We ran GW (G₀W₀@r2SCAN) on nitrogen substituting for oxygen (site 8 of 8) in Al2TaNbO8 (space group Cm) (doped with 6.25% nitrogen) and found that its computed largest energy gap near the Fermi level is 2.697 eV and its computed HOMO-LUMO energy gap ΔEHL is 2.697 eV.
We ran HSE06 on Ca substituting for Zn in chalcopyrite ZnSnAs2 (space group I-42d) (1 in 8) and found that its computed largest energy gap near the Fermi level is 0.658 eV and its computed HOMO-LUMO energy gap ΔEHL is 0.658 eV. Experimentally, undoped ZnSnAs2 (I-42d) has a band gap of 0.7 eV.
We ran HSE06 on Ga substituting for Mo in MgMoN2 (space group P63/mmc) (5.56% Ga) and found that its computed largest energy gap near the Fermi level is 0.877 eV and its computed HOMO-LUMO energy gap ΔEHL is 0.000 eV.
When Th3As4 (space group I-43d) is calculated with HSE06, the computed largest energy gap near the Fermi level is 0.608 eV and the computed HOMO-LUMO energy gap ΔEHL is 0.608 eV. In the lab, Th3As4 (I-43d) shows a band gap of 0.43 eV (experimental value quoted from the Gmelin handbook).
When Na2GeSe3 (space group P2_1/c) is calculated with PBE0, the computed largest energy gap near the Fermi level is 3.362 eV and the computed HOMO-LUMO energy gap ΔEHL is 3.362 eV. In the lab, Na2GeSe3 (P21/c) shows a band gap of 2.6 eV (absorption edge in optical transmission).
We ran r2SCAN0 on Cd substituting for Sn in ilmenite-type ZnSnO3 (space group R-3) (1 in 8) and found that its computed largest energy gap near the Fermi level is 2.163 eV, its computed HOMO-LUMO energy gap ΔEHL is 2.028 eV, its total magnetization of the cell is 2 μB and its largest on-site spin moment is 0.339 μB. Measurements on undoped ZnSnO3 (R-3) find an optical gap of 3.7 eV (at an unstated temperature, by optical absorption).
We ran HSE06 on molybdenum substituting for tungsten in Co2WSi3 (space group P-4m2) (1 out of 4) and found that its computed largest energy gap near the Fermi level is 0.527 eV and its computed HOMO-LUMO energy gap ΔEHL is 0.527 eV.
We ran evGW@r2SCAN on chlorine substituting for oxygen in Sr3CaIrO6 (space group R-3c) (1 out of 24) and found that its computed largest energy gap near the Fermi level is 2.102 eV.
We ran RS-DDH on SrWO4 (space group C2/c) and found that its computed largest energy gap near the Fermi level is 7.376 eV and its computed HOMO-LUMO energy gap ΔEHL is 7.376 eV.
When iridium substituting for zinc in chalcopyrite ZnGeP2 (space group I-42d) (1 out of 8) is calculated with HSE06, the computed largest energy gap near the Fermi level is 0.545 eV, the computed HOMO-LUMO energy gap ΔEHL is 0.000 eV and the largest on-site spin moment is 0.331 μB. In the lab, undoped ZnGeP2 (chalcopyrite, I-42d) shows a band gap of 2.2 eV (298 K).
We ran HSE06 on KAgCdSe2 (space group P-1) and found that its computed largest energy gap near the Fermi level is 2.399 eV and its computed HOMO-LUMO energy gap ΔEHL is 2.399 eV.
We ran r2SCAN+rVV10 on a neutral missing selenium atom (site 2 of 2) in Pb8S4Se3Te (space group P-1) (32-site supercell) and found that its computed largest energy gap near the Fermi level is 0.333 eV and its computed HOMO-LUMO energy gap ΔEHL is 0.333 eV.
We ran DD-r2SCANH on Sc2In3AlN6 (space group Pmm2) and found that its computed largest energy gap near the Fermi level is 2.197 eV and its computed HOMO-LUMO energy gap ΔEHL is 2.197 eV.
When a neutral missing rubidium atom in layered perovskite Rb2NiF4 (28-site supercell) is calculated with DD-RSH-CAM (remark: doubtful: the run may have ended in a false, metastable or unconverged electronic or spin state), the computed largest energy gap near the Fermi level is 3.832 eV, the computed HOMO-LUMO energy gap ΔEHL is 3.832 eV and the largest on-site spin moment is 1.863 μB.
We ran HSE06+D3(BJ) on rhodium substituting for silicon (site 2 of 2) in SiSe2 (space group P2_1/c) (1 out of 8) and found that its computed largest energy gap near the Fermi level is 0.609 eV and its computed HOMO-LUMO energy gap ΔEHL is 0.000 eV. Experimentally, undoped SiSe2 (phase not stated) has a band gap of 2.4 eV.
We ran DD-r2SCANH on chlorine substituting for iodine in Fr2YInI6 (space group Fm-3m) (1 out of 24) and found that its computed largest energy gap near the Fermi level is 4.104 eV and its computed HOMO-LUMO energy gap ΔEHL is 4.104 eV.